DFT results

Compound & Space group & Case & Method & Result & lab value \\
\hline
Mo3Si4 & I4/mmm & - & r2SCAN & vF (rms) 3.52 10⁵ m/s; plasma frequency for light polarized along a 2.33 eV; ωp,b 2.33 eV; plasma frequency along the c axis 2.37 eV & - \\
Ti2CuAu2 & I4/mmm, #139 & - & r2SCAN & compression modulus 154 GPa & - \\
RbZr4Cl5 & P2/c & - & r2SCAN+rVV10 & calculated density 4.18 g cm⁻³; signed distance to the hull of all other phases (positive above) 40 meV per atom; E_coh 4.82 eV/atom; DOS(EF) 0.11 per eV per atom & - \\
La2AcNi6B6C3 & Immm, #71 & (301)-oriented surface, no spin & r2SCAN & surface energy γ 1.62 J/m^2 & - \\
Ba2YTcO6 & Fm-3m, #225 & - & r2SCAN & net spin moment 0.20 μB per atom & - \\
ditantalum pentoxide & I-4, #82 & Zr on the Ta site (Zr_Ta) & the study of a defect (r2SCAN, against HSE06's band edges) & dopant E_form (mid-gap Fermi level) 0.78 eV & - \\
Zr2Ge2SbTe & P4/nmm, #129 & (112)-oriented surface & r2SCAN & WF 4.31 eV & - \\
Ce2MnN3 & Immm, #71 & - & PBEsol & average volume per atom 13.0 Å³ per atom & volume 13.41 Å³/atom (diffraction) \\
α-bismuth orthotantalate & - & (001)-oriented surface & r2SCAN & surface energy γ 0.94 J/m^2 & - \\
Cs2AgCl3 & Pnma, #62 & - & HSE06 & calculated minimum direct band gap 4.57 eV & - \\
Ba3SrCa2Mo2O12 & P-4m2, #115 & (112)-oriented surface & r2SCAN & surface energy γ 1.05 J/m^2 & - \\
NaLa7Ru3Rh4Si5 & Imm2, #44 & - & r2SCAN & average volume per atom 23.3 Å³ per atom & - \\
Ba4Ca8H21F3 & P-62m, #189 & (11-20)-oriented surface & r2SCAN & surface energy γ 0.53 J/m^2 & - \\
Fe2MnAl & I4/mmm, #139 & - & r2SCAN & formation enthalpy -0.10 eV/atom & - \\
SrGdScZrS6 & Pmc21 & - & r2SCAN & net spin moment 0.00 μB per atom & - \\
Na2Li2Ru7Ga2Al6 & P4/nmm, #129 & - & r2SCAN+rVV10 & net spin moment 0.00 μB per atom & - \\
palladous sulfate & C2/c, #15 & - & r2SCAN & shear modulus 12 GPa; E 32 GPa & - \\
Cu2ZnSiTeSe3 & Cm, #8 & - & r2SCAN & formation enthalpy -0.41 eV/atom & - \\
Tl2GeO3 & Pnma & - & HSE06 & calculated minimum direct band gap 3.45 eV & - \\
MgAl3SnN5 & C2221, #20 & (061)-oriented surface & r2SCAN & surface energy γ 2.29 J/m^2 & - \\
NaBa2Sr2SiS4 & I-4, #82 & - & r2SCAN & formation enthalpy -1.92 eV/atom & - \\
SrIn2Se4 & Pnma & - & r2SCAN+rVV10 & average volume per atom 25.5 Å³ per atom & - \\
Sr2ZnO3 & Immm & (100) surface & r2SCAN & surface energy γ 0.75 J/m^2 & - \\
CaNiO3 & P6322, #182 & - & r2SCAN, with faces that a learned potential relaxed and DFT didn't & formation energy of a 5 nm nanoparticle from MLIP-relaxed slabs (no DFT relaxation) -1.809 eV/atom & - \\